DFT results

[MACE-MPA-0 (machine-learned potential)] In3Cu2 (space group P-3m1, No. 164): volume per atom = 20.2 Å³/atom
[SevenNet-l3i5 (machine-learned potential)] Nb3Sr2CsO10 (space group P4/mmm, No. 123): volume per atom = 15.7 Å³/atom [lab value: volume 14.71 Å³/atom (diffraction)]
[r²SCAN] Cd4Al2PNO4 (space group Cm): volume per atom = 15.3 Å³/atom
[SCAN] palladium diantimonide (PdSb2) (space group Pnnm, No. 58): volume per atom = 23.4 Å³/atom [lab value: PdSb2 (Pa-3): volume 22.51 Å³/atom (diffraction)]